Calculated properties

With PET-OMAD-S (machine-learned potential), we obtain for half-Heusler TiIrAs (8 GPa) an average volume per atom of 16 Å³ per atom.
With DFT (LDA), we obtain for CoNiAl₄ [P4/mmm] (remark: doubtful) an energy of mixing ΔE_mix (reference states: CoAl₂ and NiAl₂, both in space group Fm-3m) of -1.796 meV atom⁻¹.
With hybrid DFT (HSE06), we obtain for IrAgCuAl [F-43m] an average volume per atom of 14 Å³ per atom.
With hybrid DFT (HSE06), we obtain for MgMnNi₄Au₂N₂ [I4/mmm] ((100)-plane biaxial strain: -3%) (remark: not the ground state) a density of states N(E) averaged over approximately E_F ± 0.2 eV of 0.141 states/eV per atom, a spin polarization around the Fermi energy of -17.37 % and a largest on-site spin moment of 3.402 Bohr magnetons.
With DFT (r2SCAN), we obtain for Ir₂RhAg [Pmm2] a calculated band gap of 0.0 eV.
With hybrid DFT (HSE06), we obtain for Ni₂AuSn [Fm-3m] a B_0 of 165 GPa.
Calculations on Sr₂LaNi [P4mm] with DFT (r2SCAN) yield a calculated band gap of 0.0 eV.
Calculations on Ta3Fe3Ni3AlGa2 [Imm2] with DFT (r2SCAN) yield a calculated band gap of 0.0 eV.
Calculations on SnSSe [Cc] with DFT (PBEsol) yield a calculated direct gap E_g,dir of 1.269 eV.
With DFT (r2SCAN), we obtain for ScAg₃As₂O₈ [C2/m] (+2% uniaxial deformation along [010]) (remark: without LO-TO splitting) a maximum zone-center phonon frequency (no LO-TO splitting) of 849 1/cm.
With DFT (PBEsol), we obtain for Zr₂CN [R-3m] a B_0 of 252 GPa.
With DFT (r2SCAN), we obtain for BaCdSn [Imm2] a D_calc of 6.349 g/cc, an avg. NN distance r_NN of 3.147 Å, a cell parameter a of 5.265 Å, a unit cell dimension b of 8.563 Å, a unit-cell parameter c of 8.550 Å and a ⟨d_NN⟩ (Cd site, 3-fold coordination) of 2.995 Å.
Calculations on CsRbHfBr₆ [I-4] with DFT (LDA) (remark: doubtful: it includes the strain energy of another functional's geometry) yield an energy of mixing ΔE_mix (reference states: Rb₂HfBr₆ and Cs₂HfBr₆, both in space group I4/m) of 1.007 meV atom⁻¹.
In the lab, MgSiN2 (wurtzite-type superstructure, orthorhombic, Pna21) at ambient pressure shows a band gap of 5.6 eV (powder, X-ray absorption and emission spectroscopy). With GW (G₀W₀@HSE06), we obtain for chalcopyrite MgSiN2 [I-42d] (at 20 GPa) a calculated band gap of 5.5 eV.
Calculations on LaSc₂Ga₃ [P4/mmm] ((001)-plane biaxial strain: +0.8%) with WC yield a density of states N(E) averaged over approximately E_F ± 0.2 eV of 0.529 states/eV per atom.
Calculations on Ti₂Ru₃PtAl₂ [P4/mmm] with hybrid DFT (HSE06) yield a formation energy from the elements of -1.1 eV atom⁻¹.